Y2BiCu3O6 (space group C2/m, #12); r2SCAN; harmonic average of the effective mass of holes over crystal directions 1.738 m0; mixing enthalpy with respect to R-3m YCuO2 and R-3m BiCuO2 -9.712 meV atom⁻¹
Cu2SiS3 (space group Imm2, #44); r2SCAN; formation enthalpy -0.56 eV/atom
Ca6Zn5Ga (space group Cmmm), (010) surface, 7.6 Å film; r²SCAN+SOC (remark: doubtful: it includes the strain energy of another functional's geometry); surface energy γ 0.77 J/m^2
Zr2PS2 (space group R-3m); LDA; formation enthalpy -1.69 eV/atom
V5Cr4Ni(110) surface (space group P4/mmm, #123), thickness t = 6.1 Å; PBEsol; surface energy γ 3.12 J/m^2
cobalt(0001) surface (space group P6/mmm, #191), thickness t = 5.6 Å; HSE06 (remark: doubtful: it includes the strain energy of another functional's geometry); surface energy γ 1.34 J/m^2 [experiment: Co (phase not stated): mean surface energy 2.282 J/m² (high temperature, printed temperature unit doubtful)]
CaAg6Ga4 (space group P-6m2, #187), Cd atom occupying a Ga lattice site (9-fold site), substituted fraction x = 1/12; PBEsol; substitution energy 0.41 eV
TiGeTe4 (space group Cmc21, #36), ultrathin sheet, 1L; HSE06+D3(BJ); calculated electronic band gap 1.05 eV
Y2Co2Zn (space group Immm), (100) surface, 6.1 Å film; N12; workfunction 3.20 eV
Y6Ru5Ag, (001) surface slab, ~7 Å thick ({110} of the parent cubic lattice), outermost Ru replaced by Fe; HISS; workfunction 3.47 eV
TaMo4CN4 (space group P3m1); HSE06; formation enthalpy -0.47 eV/atom
Mo4C3 (space group R3m, #160), neutral Mo vacancy (site 2 of 4), supercell of 28 atoms; r2SCAN (remark: doubtful: the average over energy may be far from the value at the Fermi level itself, and can even change the other way); DOS within ~0.4 eV of E_F 0.446 states/eV per atom
C15 ThOs2, neutral Th vacancy, supercell of 24 atoms; vdW-DF-cx; DOS within ~0.4 eV of E_F 1.043 states/eV per atom
BaSr3Pd (space group I4mm, #107); PET-OMAD-S (machine-learned potential); formation enthalpy -0.26 eV/atom
Sc3CuAl2(101) surface (space group P4/mmm, #123), thickness t = 6.1 Å; r2SCAN; DOS within ~0.2 eV of E_F 0.772 states/eV per atom
Li2GeF6 (space group P42/mnm); r²SCAN+rVV10; volume 9.9 A^3/atom [experiment: Li2GeF6 (P321): volume 10.48 Å³/atom (diffraction)]